Experiment gives LiF (Fm-3m) a volume of 8.17 Å³/atom (diffraction). Calculations on LiF with PBE yield a volume of 8.4 Å³/atom.
Calculations on orthorhombic CsAsO$_{2}$ [Pbcm, No. 57] with r2SCAN yield a density of 4.397 g/cm³, a mean distance to the nearest neighbour of 2.055 Å, a lattice constant a of 7.776 Å, a lattice constant b of 8.310 Å, a lattice constant c of 5.607 Å and a mean distance from Cs to its 8 nearest neighbours of 3.218 Å.
When NiSi (Pnma) is measured, the volume is 12.15 Å³/atom (diffraction). With PET-OMat-S (machine-learned potential), we obtain for MnP-type NiSi a volume of 12.1 Å³/atom.
Calculations on a neutral Sb vacancy defect (Vac$_{\mathrm{Sb}}$) (site 1 of 2) in a sheet of GeSb$_{2}$Te$_{4}$ (28-atom supercell, referenced to the pure elements) with PBEsol yield a defect formation energy of 0.90 eV.
Calculations on orthorhombic MgCoO$_{2}$(100) surface [Pmn2$_{1}$, No. 31] (slab thickness = 8.2 Å) with PBE (remark: not the ground state) yield a net moment of 0.75 μB/atom.
Calculations on c-BN(110) surface (slab thickness = 19.1 Å) with PBEsol yield a mean distance to the nearest neighbour of 1.541 Å, a distance between the film's outermost nuclei of 17.85 Å and a shortest distance between two atoms of 1.454 Å.
Calculations on Sn substituting for Sb (Sn$_{\mathrm{Sb}}$) in a sheet of BiSbSeTe$_{2}$ (1/4 substitution) with PBEsol yield a lattice constant a of 4.210 Å, a lattice constant b of 7.291 Å, a height between the outermost atoms of 7.148 Å, a mean distance from the doped site to its 6 nearest neighbours of 2.965 Å and a change in area per atom of 0.242 %.
Calculations on cubic La$_{3}$Ce [Pm$\bar{3}$m, No. 221] with PET-OMat-S (machine-learned potential) yield a volume of 34.8 Å³/atom.
With PBE, we obtain for γ′-Cu$_{3}$Al(100) surface (slab thickness = 6.4 Å) a surface energy of 1.30 J/m2.
As measured, Ba2ZrO4 (I4/mmm) has a = 4.205, c = 13.587 Å (diffraction). With PBEsol, we obtain for Ruddlesden-Popper Ba2ZrO4 [I4/mmm] a lattice constant a of 4.181 Å and a lattice constant c of 13.44 Å.
With PBE, we obtain for neutral F at an interstitial site (F$_{\mathrm{i}}$) in cubic CeO$_{2}$ (Ce-rich case, periodic cell with 24 atoms) a defect formation energy of 0.14 eV.
Experimentally, SnO2 (P42/mnm) has a band gap of 3.5 eV (approximate). Calculations on rutile SnO$_{2}$ with PBE0@PBE yield a calculated widest gap near the Fermi level of 3.067 eV and a calculated gap between filled and empty levels of 3.067 eV.